First-principles data

Formula, Space group, Case, Method, Remark, Result, observed
MnB, Cmcm, "(100) surface, 5.8 Å film", HSE06, -, DOS near EF (about ±0.2 eV) 0.271 states/eV per atom; spin polarization P close to the Fermi level 6.07 %; max. atomic spin moment ms 3.805 μB, -
SrCu2SiS4, I-42m, "(100) surface, 12.3 Å film", HSE06, -, mean NN distance 2.285 Å; height difference between the highest and lowest nuclei in the film 12.30 Å; shortest nearest-neighbor distance 2.116 Å, -
Al6S2OSe6, "Imm2, #44", -, r²SCAN, -, reciprocal of the direction-averaged inverse hole effective mass 1.982 m0; mixing energy relative to Al2SSe2 and Al2OSe2 in the Imm2 structure 0.668 meV per atom, -
AuAg2Ca3PSb2, "Amm2, #38", -, PBEsol+D3, doubtful: it includes the strain energy of another functional's geometry, mixing energy relative to Ca3Ag3PSb2 and Ca3Au3PSb2 in the P-62m structure -0.672 meV per atom, -
Ti2GeN(11-20) surface, "R-3m, #166", 4.5 Å slab, r²SCAN, -, mean NN distance 2.162 Å; height difference between the highest and lowest nuclei in the film 2.948 Å; shortest nearest-neighbor distance 1.967 Å, -
Nb4GaTe6Se2, Imm2, "neutral Se vacancy, 26-atom cell", MGGAC, "doubtful: the average over energy may be far from the value at the Fermi level itself, and can even change the other way", DOS near EF (about ±0.4 eV) 0.381 states/eV per atom, -
delafossite CuInO2, R-3m, "Li substituting for In, 1 in 7", PET-OMat-S (machine-learned potential), -, energy of substitution 0.9 eV, -
Sn2Se3(010) surface, "Pnma, #62", 8.0 Å slab, PBEsol, -, surface energy γ 0.3 J/m^2, -
SnAl4Au3Y2, "C222, #21", -, BEEF-vdW, -, DOS near EF (about ±0.4 eV) 0.321 states/eV per atom, -
La3CSb, P63/mmc, "(10-10) surface, 6.0 Å film", r²SCAN, -, DOS near EF (about ±0.2 eV) 1.075 states/eV per atom, -
HfAsP(100) surface, "P4/nmm, #129", 7.2 Å slab, PBEsol, -, surface energy γ 1.6 J/m^2, -
Al2Ga5InN8, "P-4m2, #115", "S_N (next to 1 Al and 3 Ga), 1-in-16 replacement", PBEsol, doubtful, energy of substitution 1.7 eV, -
AuEuAs(11-20) surface, "P6_3/mmc, #194", 4.4 Å slab, HISS, doubtful, calculated bandgap energy 1.1 eV, "bulk AuEuAs (P63/mmc): band gap = 0 eV (metallic, no gap)"
IrTaCa, "P4/nmm, #129", -, BEEF-vdW, doubtful: it includes the strain energy of another functional's geometry, ΔHf -0.4 eV/atom, -
Ir7Mn, "I4/mmm, #139", "V_Mn^0, supercell of 32 atoms", r²SCAN, -, DOS near EF (about ±0.4 eV) 0.963 states/eV per atom; spin polarization P close to the Fermi level 7.99 %; total spin moment per cell 3.7 μB; max. atomic spin moment ms 3.776 μB, -
PdTa(110) surface, "P4/mmm, #123", 11.8 Å slab, r²SCAN+SOC, -, surface energy γ 2.5 J/m^2, -
GaAlGe, F-43m, "(110) surface, 4.4 Å film", mBEEF, doubtful: it includes the strain energy of another functional's geometry, surface energy γ 0.8 J/m^2, -
CdC4N2H4Cl2, C2/m, "Te substituting for Cl, 1 in 4", PET-OMat-S (machine-learned potential), -, energy of substitution 2.9 eV, -
FeHfGe, "P4/nmm, #129", -, r²SCAN, -, lattice parameter a 3.907 Å; unit-cell parameter c 6.156 Å; crystallographic density Dx 10.85 g cm⁻³; mean NN distance 2.501 Å; shortest nearest-neighbor distance 2.417 Å, -
CaMgAg2Au3, C2, -, r²SCAN, -, DOS near EF (about ±0.4 eV) 0.306 states/eV per atom; mixing energy relative to CaMgAg5 and CaMgAu5 in the I-4m2 structure -52.44 meV per atom, -
rock-salt SrS(001) surface, -, 9.0 Å slab, r²SCAN, -, mean NN distance 2.994 Å; height difference between the highest and lowest nuclei in the film 6.046 Å; shortest nearest-neighbor distance 2.964 Å, -
NbB, "I4_1/amd, #141", -, r²SCAN, -, calculated bandgap energy 0.0 eV, "NbB (Cmcm): band gap = 0 eV (a metal, no gap)"
Ba8SbAs3H4, "I4mm, #107", -, PET-MAD-S 1.6 (machine-learned potential), -, ΔHf -1.1 eV/atom, -
SnCd2O4, "Pbam, #55", "Li_Sn, 1-in-4 replacement", r²SCAN, -, total spin moment per cell 3 μB; max. atomic spin moment ms 0.409 μB, -